Calculated properties

Compound  Space group  System  Theory  Computed bandgap [eV]  observed
Nb3TeCl7  P-3m1  -  LDA  0.64  -
CsAu2P (010) surface  Cmcm  t_film = 21.6 Å  HSE06  1.62  -
Ni3AgCoCuSn2  Pm  -  PBEsol+DMFT  0.00  -
InGa3N2Sb2 (11-20) surface  R3m  t_film = 3.8 Å  HSE06  2.09  -
Y3C2  -  (11-20)-oriented slab, t ≈ 7 Å, outermost Y atoms replaced with Lu  HISS+SOC  0.00  -
Ag4SiGeS6  Cm  -  GW (G0W0 from HSE06)  2.37  -
AuCuIn2Te4  Fmm2  -  HSE06  0.42  -
In3Ga2P3Sb2 (010) surface  Cm  t_film = 8.4 Å  HSE06  1.65  -
Pt4NiGa (100) surface  Cmmm  t_film = 7.8 Å  r2SCAN  0.00  -
LaZn2As2  -  (10-11)-oriented slab, thickness ≈ 10 Å, indices referred to the ordered cell, Li substituted for the outermost Zn  r2SCAN  0.00  -
Mg4ScZn5  P4/mmm  -  AM05  0.00  -
LaPd2Sb2  P4/nmm  -  r2SCAN  0.00  band gap = 0 eV (CaBe2Ge2 type, a metal, no gap)
PdAuAg  C2  -  HSE06  0.00  -
ZrCd  P4/nmm  (110) surface, 8.7 Å film  v2-sregTM  0.00  -
Cs2KRhCl6  Fm-3m  (110) surface, 11.2 Å film  PBEsol  1.28  -
YNbSi  I4/mmm  -  HISS  0.00  -
LaYNiCu (010) surface  Amm2  t_film = 3.8 Å  r2SCAN  0.00  -
CdS (cadmium sulfide)  P4_2/mnm  (110) slab, t_film = 17.5 Å  N12-SX  0.17  bulk CdS (P63mc): band gap = 2.42 eV
fergusonite lutetium niobate (110) surface  C2/c  t_film = 14.0 Å  HSE06  5.15  -
CrB-type YGe (110) surface  Cmcm  t_film = 11.8 Å  HSE12s+SOC  0.00  bulk YGe (Cmcm): band gap = 0 eV (metallic, no gap)
Sc6RuGa2 (10-10) surface  P-62m  t_film = 13.2 Å  HSE06  0.00  -
La5NiTe2  Pbam  -  HISS  0.00  -
TiRh5Zn2  I4/mmm  -  LDA  0.00  -
Cs2CdAsH  P2_1/m  -  HSE06  2.06  -